Formula & Symmetry & System & observed & Theory & Volume [Å³/atom] \\
\hline
TaCr7 & I4/mmm & at 6 GPa & - & r2SCAN meta-GGA & 11.9 \\
AuHf2Ni2 & P4/mbm, no. 127 & - & - & SG4 & 15.5 \\
Ba2N2Os & I4/mmm, no. 139 & - & - & HSE06 hybrid DFT & 22.8 \\
ScZrFeGe2 & C2/m & - & - & HSE06 hybrid DFT & 16.7 \\
In3NAs2 & P3m1 & at 3 GPa & - & r2SCAN meta-GGA & 23.0 \\
Ga2LaPt4Zn & R-3m, no. 166 & - & - & PET-OMat-S (machine-learned potential) & 18.1 \\
NiRh6V5 & Immm, no. 71 & -2% uniaxial strain along [100] & - & DFT (PBEsol) & 12.9 \\
Al3PtW2 & R-3m, no. 166 & - & - & r2SCAN+SOC & 14.6 \\
AlAs7B6 & R3, no. 146 & - & - & SCAN & 14.8 \\
Ag2BeSe4Sn & I-42m, no. 121 & +2% biaxial strain in the (001) plane & - & DFT (PBEsol) & 24.2 \\
Ba3In2Se6 & I4/mmm & - & - & r2SCAN meta-GGA & 32.4 \\
β-Zr & Im-3m & - & volume 23.72 Å³/atom (diffraction) & PBEsol+SOC & 21.8 \\